SnAg4Te4 (I-42m) | PET-OMat-S (machine-learned potential) | B0 32 GPa
W5Nb2 (R-3m), under biaxial strain of -1% in the (11-20) plane | DFT-r2SCAN | volume per atom 16 Å^3/atom
PtRu2W (Amm2) | DFT-r2SCAN | volume per atom 15 Å^3/atom
HgLi2Br4 (I-4) | DFT-HSE06 | volume per atom 30 Å^3/atom
CrF6 (R-3), at p = 6 GPa | r²SCAN50 | calculated Eg (direct) 5.913 eV
Co2Rh3 (R-3m) | MACE-MPA-0 (machine-learned potential) | G_VRH 124.2 GPa | Hill-averaged Young's modulus 318.6 GPa | elastic constant C11 447.6 GPa | elastic constant C12 167.4 GPa | elastic constant C13 133.7 GPa | elastic constant C33 434.7 GPa
Co3Ta (Pmmn) | DFT-PBEsol | volume per atom 12 Å^3/atom; vs observed: Co3Ta (Pm-3m): volume 12.36 Å³/atom (diffraction)
Mo2HfN2 (Immm) | DFT-HSE06 | volume per atom 12 Å^3/atom
S (P21/c) | rev-vdW-DF2 | calculated Eg (direct) 1.940 eV
Sr3NbN3 (Cmcm), on the lattice of Ca3NbN3 | DFT-HSE06 | calculated Eg (direct) 1.931 eV
Ge6SSe3Te2 (P3m1) | DFT-r2SCAN | volume per atom 25 Å^3/atom
TiHf2SiO8 (P2/m), at p = 6 GPa | MS-B86bl | calculated band gap Eg 2.5 eV
PbCa2O3 (P-3m1) | RPA@r²SCAN (remark: doubtful: it includes the strain energy of another functional's geometry) | ΔEf -2.5 eV per atom
Al5Ga3PAs7 (Pm), under uniaxial strain of +0.8% in the [001] direction | GFN1-xTB (tight binding) | volume per atom 22 Å^3/atom
Hg3Zn3S5Se (P1) | SevenNet-l3i5 (machine-learned potential) | ΔEf -0.5 eV per atom
NaCuCdS2 (P3m1), at 3 GPa | DFT-PBEsol (remark: doubtful: the gap is so narrow that the bands may be inverted) | conduction-band effective mass 0.12 m0